Simulation summary

PET-OMat-S (machine-learned potential) predicts that Tl2Ge2Br3I3 in Cm (remark: without LO-TO splitting) has a top optical phonon of 206 cm-1.
LDA predicts that 1T-PtSe<sub>2</sub> in P-3m1 (remark: without LO-TO splitting) has a top optical phonon of 220 cm-1.
SevenNet-0 (machine-learned potential) gives delafossite CuRhO<sub>2</sub> (ε<sub>biax</sub> = +3% in the (0001) plane, all other strains zero) (remark: without LO-TO splitting) a top optical phonon of 539 cm-1.
SevenNet-0 (machine-learned potential) gives weberite-type Na<sub>2</sub>NiAlF<sub>7</sub> (remark: without LO-TO splitting) a top optical phonon of 566 cm-1.
LDA gives InGaSe<sub>2</sub> in P-6m2 (remark: without LO-TO splitting) a top optical phonon of 298 cm-1.
MACE-MPA-0 (machine-learned potential) predicts that PbCaNb<sub>2</sub>O<sub>6</sub> in P4/mmm (remark: without LO-TO splitting) has a top optical phonon of 604 cm-1.
PBE predicts that PbSb2O6-type SrSb<sub>2</sub>O<sub>6</sub> in P-31m (remark: without LO-TO splitting) has a top optical phonon of 629 cm-1.
PET-MAD-S 1.6 (machine-learned potential) gives Mg<sub>2</sub>AuSn in F-43m (remark: without LO-TO splitting) a top optical phonon of 232 cm-1.
PBE gives Co<sub>4</sub>GeSi<sub>3</sub> in R3 (under 3 GPa) (remark: without LO-TO splitting) a top optical phonon of 419 cm-1.
In experiments on GaN (P63mc), the highest zone-centre phonon is 692 cm⁻¹ (300 K, inelastic x-ray scattering). LDA predicts that GaN (remark: without LO-TO splitting) has a top optical phonon of 698 cm-1.
Experiment gives Si0.5Ge0.5 (diamond-type random alloy, Fd-3m) a highest zone-centre phonon of 490 cm⁻¹ (film, 300 K, Raman scattering). GFN1-xTB (tight binding) predicts that SiGe in R-3m (remark: without LO-TO splitting) has a top optical phonon of 390 cm-1.
PBE predicts that CdHgZn<sub>2</sub>S<sub>4</sub> in P3m1 (biaxial ε<sub>∥</sub> = -3%, (0001) plane) (remark: without LO-TO splitting) has a top optical phonon of 333 cm-1.
PET-OMat-S+D3(BJ) (machine-learned potential) predicts that a 2D form of SnS<sub>2</sub> (both in-plane lattice constants changed by +1.5%) (remark: without LO-TO splitting) has a top optical phonon of 346 cm-1.
PBE gives LaLuO<sub>3</sub> in P3m1 (remark: without LO-TO splitting) a top optical phonon of 512 cm-1.
EAM (force field) predicts that WMo2 in Fmmm (-0.75% biaxial strain in the (001) plane) (remark: without LO-TO splitting) has a top optical phonon of 256 cm-1.
PET-MAD-S 1.6 (machine-learned potential) predicts that HfZrC<sub>2</sub> in R-3m (ε<sub>biax</sub> = +2% in the (0001) plane, all other strains zero) (remark: without LO-TO splitting) has a top optical phonon of 638 cm-1.